Computed values

Compound & Symmetry & Functional & Theoretical bandgap [eV] & measured \\
\hline
Ca$_2$GeS$_4$ & No. 62 & DFT-HSE06 & 3.73 & - \\
Cd$_2$Sn$_2$AsP$_3$ & No. 5 & DFT-HSE06 & 0.97 & - \\
CrB-type strontium monosilicide & - & r2SCAN+rVV10 & 0.00 & - \\
As$_2$Te$_2$Se & No. 166 & HSE06+D3 & 0.70 & As2Te2Se (amorphous): optical gap = 0.89 eV (optical absorption edge) \\
BiO$_2$ (bismuth dioxide) & No. 15 & DFT-HSE06 & 2.25 & optical gap = 2.0 eV (at an unstated temperature) \\
Ca7LaF16 & Fm-3m & PBE0 & 1.55 & - \\
AlVO$_3$ & No. 148 & DFT-HSE06 & 2.39 & - \\
4H-zinc sulphide & - & DFT-HSE06 & 3.32 & band gap = 3.85 eV (4H) \\